Computed values

| Compound | Space group | Case | experiment | Theory | Remark | Result |
|---|---|---|---|---|---|---|
| Ho₂O₁₂S₃ | Pbcn | - | - | HSE06 | 4f levels left out | calculated direct gap Eg^dir 7.89 eV |
| Zn3SeS2 | P31 | - | - | HSE06 | - | calculated direct gap Eg^dir 3.01 eV; calculated E_gap with SO coupling 2.95 eV |
| iron(III) phosphate | P1̄ | - | FePO4 (phase not stated): density 3.04 g/cm³ | r2SCANh | - | calculated direct gap Eg^dir 3.63 eV; density ρ 3.21 g cm⁻³ |
| ZrO2 | P4/nmm | - | ZrO2 (monoclinic, P21/c): smallest direct gap 5.3 eV (electron energy loss spectroscopy) | HSE06 | - | calculated direct gap Eg^dir 4.27 eV |
| O₄TcZr | P4̄2₁m | - | - | HSE06 | - | calculated direct gap Eg^dir 2.50 eV |
| Li3Mo4O5N3 | Cmc21 | - | - | r2SCANh | - | calculated direct gap Eg^dir 1.87 eV; density ρ 5.98 g cm⁻³; energy relative to competing phases -7 meV atom⁻¹ |
| Ag₂Cl₅Mn | P1 | - | - | HSE06 | - | calculated direct gap Eg^dir 1.84 eV; density ρ 3.24 g cm⁻³; energy relative to competing phases 25 meV atom⁻¹ |
| Cl₅IrZn | C2/c | spin-paired calculation | - | r2SCAN+U+rVV10 | - | calculated direct gap Eg^dir 1.49 eV |